Computed values

cesium gold hydride Cs$_{2}$AuH$_{2}$ [I4/mmm], (116) facet by r2SCAN+rVV10 => vacuum work function 1.50 eV
Li2PtGa [F-43m], (331) surface by r2SCAN => surface energy γ 0.96 J m⁻²
Ga$_{3}$Al$_{2}$O$_{6}$(AsO$_{4}$) [Pmn2$_{1}$] by r2SCAN+rVV10, averaged at 300 K => average hole effective mass 7.47 mₑ
NbS2 [I4/mcm] by r2SCAN => E$_{f}$ -1.02 eV atom⁻¹; vs observed: NbS2 (phase not stated): formation enthalpy = -356 kJ/mol (298.15 K)
Zr13Pd11Cu2Pb13 [R3], neutral Zr vacancy, Zr-rich by r2SCAN => defect formation enthalpy ΔH$_{f}$ -0.16 eV
Hf$_{2}$N$_{3}$H$_{2}$ [R$\bar{3}$m] by r2SCAN+D4 => ρ$_{calc}$ 9.38 g cm⁻³, ΔE vs. competing phases 67 meV atom⁻¹, total DOS at the Fermi energy 0.13 per eV per atom
CuMoN2 [P-6m2] by r2SCAN => volume 11.2 A^3/atom
strontium scandium osmium germanide SrSc$_{3}$Os$_{2}$Ge [P4/nmm] by r2SCAN => modulus of elasticity in shear 43 GPa, E 112 GPa
lanthanum gallium aluminum oxide La$_{8}$GaAl$_{7}$O$_{24}$ [Pm$\bar{3}$m] by r2SCANh => theoretical band-gap energy (incl. SOC) 4.76 eV, ρ$_{calc}$ 6.69 g cm⁻³, ΔE vs. competing phases 8 meV atom⁻¹
La$_{2}$O$_{2}$(O$_{2}$) [P2$_{1}$/c] by r2SCAN => E$_{f}$ -3.11 eV atom⁻¹
NaNb8C6As4 [P2/m] by r2SCAN => compression modulus 100 GPa
hafnium thallium carbide Hf$_{2}$Tl$_{2}$C [P6$_{3}$/mmc] by r2SCAN => total magnetic moment per atom 0.00 μ_B/atom
Ba$_{7}$EuZr$_{2}$Ti$_{6}$O$_{24}$ [R3m] by HSE06 => theoretical band-gap energy 1.37 eV
sodium uranium nitride NaU$_{2}$N$_{3}$ [P6$_{3}$/mmc] by r2SCAN => total magnetic moment per atom 0.00 μ_B/atom
Ca2AgCd3As4 [Pm] by r2SCAN => volume 23.7 A^3/atom
Ca$_{3}$Sc$_{2}$Si$_{3}$O$_{12}$ [Ia$\bar{3}$d], pH: 7 by a Pourbaix diagram (r2SCAN, with tabulated energies of ions and oxides) => Pourbaix decomposition energy at pH 7 and 1.23 V 0.07 eV atom⁻¹, fraction of non-O, non-H atoms dissolved or released as gas at pH 7 and 1.23 V 50 %, volume of O-bearing solid corrosion products normalized to the volume of material consumed (pH 7, 1.23 V) 0.6